Computed values

crystal; symmetry; system; method; remark; result; experiment
hafnium titanium oxide Hf₃TiO₈; P4̄3m; neutral hafnium-site vacancy, 24-atom cell; PBEsol; doubtful; calculated width of the largest electronic gap close to E_F 3.058 eV; -
Mo3 S5 Se1; Cm; chlorine-for-sulfur substitution (site 3 of 5), 10% Cl; r2SCAN; -; "calculated width of the largest electronic gap close to E_F 0.760 eV; calculated HOMO-LUMO gap 0.000 eV"; -
Al2 In1 N6 Sc2 Y1; P1; carbon-for-nitrogen substitution (site 2 of 6), 5.56% C; PBE; -; "calculated width of the largest electronic gap close to E_F 1.783 eV; calculated HOMO-LUMO gap 0.441 eV"; -
C4 Ge1 Si2 Sn1; Pm; -; PBE0@PBE; -; "calculated width of the largest electronic gap close to E_F 2.379 eV; calculated HOMO-LUMO gap 2.379 eV"; -
corderoite (Hg₃S₂Cl₂); I2₁3; selenium-for-sulfur substitution, 1 in 8; HSE06; -; "calculated width of the largest electronic gap close to E_F 3.142 eV; calculated HOMO-LUMO gap 3.142 eV"; undoped Hg3S2Cl2 (I213): band gap 2.56 eV (indirect)
Ge1 N8 Si5; I4̄; gallium-for-silicon substitution (site 2 of 2), 1 in 10; r2SCAN; -; "calculated width of the largest electronic gap close to E_F 4.002 eV; calculated HOMO-LUMO gap 0.000 eV"; -
H1 Li4 P1; C2/c; neutral phosphorus-site vacancy, 24-atom cell; PBEsol; -; "calculated width of the largest electronic gap close to E_F 0.521 eV; calculated HOMO-LUMO gap 0.000 eV"; -
Bi2 O2 Se1; I4/mmm; bromine-for-selenium substitution, 1 in 5; r2SCAN; -; "calculated width of the largest electronic gap close to E_F 0.800 eV; calculated HOMO-LUMO gap 0.000 eV"; -
Ba3Zr2O7; I4/mmm; P substituting for O (site 3 of 3), 1 in 14; PBE0; -; "calculated width of the largest electronic gap close to E_F 1.959 eV; calculated HOMO-LUMO gap 0.000 eV; total spin moment per cell 1 μB; largest atomic spin magnetic moment 0.383 μB"; -
barium zirconium titanium oxide Ba₂ZrTiO₆; P4mm; fluorine-for-oxygen substitution (next to 2 Zr), 1 in 24; PBE; -; "calculated width of the largest electronic gap close to E_F 2.446 eV; calculated HOMO-LUMO gap 0.000 eV"; undoped Ba2ZrTiO6 (alloy, Pm-3m): band gap 3.3 eV (diffuse reflectance)
Ge2 N4 Si1; Pm; -; HSEsol; -; "calculated width of the largest electronic gap close to E_F 4.413 eV; calculated HOMO-LUMO gap 4.413 eV"; -
tetragonal ZrO₂; -; phosphorus-for-oxygen substitution, 1 in 16; LDA; -; "calculated width of the largest electronic gap close to E_F 1.399 eV; calculated HOMO-LUMO gap 0.036 eV"; undoped ZrO2 (tetragonal, P42/nmc): band gap 5.8 eV
MgZnSe2; P3m1; -; HSE06; -; "calculated width of the largest electronic gap close to E_F 2.855 eV; calculated HOMO-LUMO gap 2.855 eV"; -
indium gallium aluminum nitride In₂GaAlN₄; P2₁; -; HSE06; -; "calculated width of the largest electronic gap close to E_F 1.919 eV; calculated HOMO-LUMO gap 1.919 eV"; -
Pb2F2ClBr; P4mm; -; r2SCAN; -; "calculated width of the largest electronic gap close to E_F 3.433 eV; calculated HOMO-LUMO gap 3.433 eV"; -
Ge3 O8 Si1; Cmmm; -; r2SCAN; -; "calculated width of the largest electronic gap close to E_F 3.106 eV; calculated HOMO-LUMO gap 3.106 eV"; -